First-principles data

We ran HSE06 on triclinic Ba3As2O6 in P-1 and found that its optical dielectric constant is 3.41, its real part of the refractive index is 1.85, its Δn is 0.029, its reflectance in the transparent region below the gap is 0.089 and its clamped-ion polarisability is 22.1 Å³ per formula unit.
We ran HSE06 on orthorhombic Mn3(BO3)2 in Pnnm and found that its optical dielectric constant is 3.29, its real part of the refractive index is 1.81, its Δn is 0.030, its reflectance in the transparent region below the gap is 0.084 and its clamped-ion polarisability is 12.0 Å³ per formula unit. Experiment gives Mn3(BO3)2 (Pnnm) a refractive index of 1.821 (at 589 nm, greatest principal value).